Calculated properties

Crystal  Space group  Case  Theory  Remark  Result  measured
RuTiS4  Cmmm, no. 65  under an applied pressure of 10 GPa  DFT-PBE  -  mean density of states in a window of roughly ±0.2 eV centred on EF 0.601 states/eV per atom  -
WSiGe2  P-4m2, no. 115  -  DFT-PBE  -  mean density of states in a window of roughly ±0.2 eV centred on EF 1.004 states/eV per atom; avg. Fermi velocity vF 3.027 10⁵ m/s  -
LaPt2Si  R-3m, no. 166  -  DFT-PBE  -  mean density of states in a window of roughly ±0.2 eV centred on EF 0.461 states/eV per atom; avg. Fermi velocity vF 6.157 10⁵ m/s  -
NbAg  R-3m, no. 166  -  LDA (VWN)  -  mean density of states in a window of roughly ±0.2 eV centred on EF 0.860 states/eV per atom; avg. Fermi velocity vF 5.562 10⁵ m/s  -
ordered PtS0.5Se0.5Te  Pm, no. 6  -  r2SCAN+rVV10  -  mean density of states in a window of roughly ±0.2 eV centred on EF 0.271 states/eV per atom  -
rutile-type IrO2  -  -  DFT (LDA)  -  mean density of states in a window of roughly ±0.2 eV centred on EF 0.444 states/eV per atom  -
rock-salt CrN  Fm-3m  -  DFT-PBE  not the ground state  mean density of states in a window of roughly ±0.2 eV centred on EF 1.161 states/eV per atom; avg. Fermi velocity vF 2.148 10⁵ m/s; spin polarization near EF 71.42 %; Voigt–Reuss–Hill shear modulus 104.1 GPa; E_Hill 267.3 GPa; c11 380.0 GPa  Young's modulus = 400 GPa (B1-NaCl); CrN (Fm-3m): C11 = 540 GPa (film, X-ray diffraction strain analysis of a polycrystalline coating)
Ge7C  Amm2, no. 38  -  r2SCAN+D3(BJ)  -  mean density of states in a window of roughly ±0.2 eV centred on EF 0.095 states/eV per atom  -
Cu4SnN4  P-43m, no. 215  -  r2SCAN+D3(BJ)  -  mean density of states in a window of roughly ±0.2 eV centred on EF 0.682 states/eV per atom  -
Ni2PdIn3  Cmmm, no. 65  under an applied pressure of 12 GPa  DFT-r2SCAN  -  mean density of states in a window of roughly ±0.2 eV centred on EF 0.425 states/eV per atom  -
Ga2STe2  -  sheet, on the lattice of Sb2STe2  PBE+D3(BJ)  -  mean density of states in a window of roughly ±0.2 eV centred on EF 0.583 states/eV per atom  -
Mn3HgTe4  P-43m, no. 215  under an applied pressure of 2 GPa  PW91  doubtful  mean density of states in a window of roughly ±0.2 eV centred on EF 0.388 states/eV per atom; spin polarization near EF -38.36 %  -
Re  P63/mmc  +2% uniaxial strain along [0001]  DFT-PBEsol  -  mean density of states in a window of roughly ±0.2 eV centred on EF 0.685 states/eV per atom; avg. Fermi velocity vF 5.686 10⁵ m/s; E_strained − E_unstrained 10.39 meV/atom; uniaxial stress (tension positive) 11.63 GPa  -
Mg2CuO2Cl2  I4/mmm, no. 139  -  DFT (LDA)  doubtful: it relaxed to a cell whose proportions differ from the given one's by over 8%  mean density of states in a window of roughly ±0.2 eV centred on EF 0.145 states/eV per atom  -
CaCu5-type SrCu5  -  under biaxial strain of -3% in the (0001) plane, other dimensions fixed  LDA (VWN)  -  mean density of states in a window of roughly ±0.2 eV centred on EF 0.483 states/eV per atom  -
Ta3As5  Pmmm  -  DFT-PBE  -  mean density of states in a window of roughly ±0.2 eV centred on EF 0.559 states/eV per atom  -
ordered TaW0.5Mo0.5P2  Pmm2, no. 25  ε_[100] = +0.5%, uniaxial  SCAN  -  mean density of states in a window of roughly ±0.2 eV centred on EF 0.429 states/eV per atom  -
VSnS4  C2/m, no. 12  ε_[001] = +2.4%, uniaxial  DFT (LDA)  -  mean density of states in a window of roughly ±0.2 eV centred on EF 0.571 states/eV per atom; spin polarization near EF 5.73 %; largest local spin magnetic moment μ_spin 0.144 μB; E_strained − E_unstrained 4.388 meV/atom; uniaxial stress (tension positive) 3.023 GPa  -
ordered W0.5Mo0.5  R-3m, no. 166  under an applied pressure of 12 GPa  WC  -  mean density of states in a window of roughly ±0.2 eV centred on EF 0.747 states/eV per atom; avg. Fermi velocity vF 7.060 10⁵ m/s  -
Al3V2As3  R32  spins ferromagnetic  DFT-PBEsol  -  mean density of states in a window of roughly ±0.2 eV centred on EF 0.548 states/eV per atom; spin polarization near EF -39.49 %; largest local spin magnetic moment μ_spin 1.061 μB  -
Hf2ZrSe3Te3  P3m1  +1% biaxial strain in the (0001) plane, other dimensions held  LDA+SOC  -  mean density of states in a window of roughly ±0.2 eV centred on EF 0.245 states/eV per atom  -
InAuP2  R3m, no. 160  -  DFT-r2SCAN  -  mean density of states in a window of roughly ±0.2 eV centred on EF 0.520 states/eV per atom; avg. Fermi velocity vF 6.461 10⁵ m/s  -
ScCdGe  P63mc  on the lattice of ScAuGe  DFT-PBE  -  mean density of states in a window of roughly ±0.2 eV centred on EF 0.577 states/eV per atom  -
CoAgCu2Al6  P3m1  +6.75% shear strain between [1-100] and [11-20]  WC  -  mean density of states in a window of roughly ±0.2 eV centred on EF 0.213 states/eV per atom  -
LuVO3  Pm-3m, no. 221  -  WC  -  mean density of states in a window of roughly ±0.2 eV centred on EF 0.532 states/eV per atom; spin polarization near EF 19.39 %  -
Pb2HfRuO6  C2/m, no. 12  -  r2SCAN+rVV10  -  mean density of states in a window of roughly ±0.2 eV centred on EF 0.303 states/eV per atom; spin polarization near EF -100 %; largest local spin magnetic moment μ_spin 1.458 μB  -
Cd2AsCl  R-3m  at 6 GPa  DFT-r2SCAN  -  mean density of states in a window of roughly ±0.2 eV centred on EF 0.175 states/eV per atom; avg. Fermi velocity vF 5.747 10⁵ m/s  -
WTiO4  Cmmm, no. 65  +0.75% isotropic strain within the (001) plane  DFT-PBEsol  -  mean density of states in a window of roughly ±0.2 eV centred on EF 0.585 states/eV per atom; E_strained − E_unstrained 1.440 meV/atom; mean in-plane stress (negative in compression) 3.220 GPa  -
ScGa2AlO6  P4/mmm, no. 123  under an applied pressure of 9 GPa  DFT-PBE  -  mean density of states in a window of roughly ±0.2 eV centred on EF 0.562 states/eV per atom  -
alpha-MoB2  P6/mmm, no. 191  shear strain of +1.5% between the [0001] and [11-20] directions  WC  -  mean density of states in a window of roughly ±0.2 eV centred on EF 0.496 states/eV per atom; avg. Fermi velocity vF 6.385 10⁵ m/s  -
Lu2Y  R-3m, no. 166  -  DFT-PBEsol  -  mean density of states in a window of roughly ±0.2 eV centred on EF 1.438 states/eV per atom; avg. Fermi velocity vF 2.738 10⁵ m/s  -
ordered NiGe0.25Si0.75  R3, no. 146  -  TPSS  -  mean density of states in a window of roughly ±0.2 eV centred on EF 0.353 states/eV per atom  -